Calculated properties

- zinc tin nitride in P2₁/c: SevenNet-0+D3(BJ) (machine-learned potential) cell volume per atom 14.3 A^3/atom
- Cr1 Mo1 N3 Zr1 in Imm2: PBEsol cell volume per atom 10.1 A^3/atom
- Au1 Ta6 Zn1 in P4/mmm: PBEsol cell volume per atom 17.0 A^3/atom
- LaGaN2 in P3121: HSE06 cell volume per atom 15.1 A^3/atom
- C₁₀H₁₀Cl₂HgN₆O₂ in P-1, under 0.5 GPa: rVV10 cell volume per atom 10.6 A^3/atom [experiment: C10H10Cl2HgN6O2 (P-1) at ambient pressure: volume = 11.54 Å³/atom (298 K, diffraction)]
- Al1 Cu2 Rh1 Sc4 in R-3m: PBEsol cell volume per atom 17.2 A^3/atom
- BiPb2NbO6 in Amm2: LDA cell volume per atom 16.0 A^3/atom
- Zr3Pt3Ge2Si in P-62m: r²SCAN+rVV10 cell volume per atom 16.7 A^3/atom
- CuRhF6 in P-3: r2SCAN (remark: doubtful: the run may have ended in a false, metastable or unconverged electronic or spin state) cell volume per atom 11.5 A^3/atom
- Cs1 Rh1 S2 in R-3m: PET-OMat-S (machine-learned potential) cell volume per atom 22.8 A^3/atom
- Al2 Ba1 Ga2 O7 in P6₃/m, under 4.5 GPa: r2SCAN cell volume per atom 11.9 A^3/atom
- In2Ga2P3As in Pm, +1.5% biaxial strain in the (001) plane: optB88-vdW cell volume per atom 25.4 A^3/atom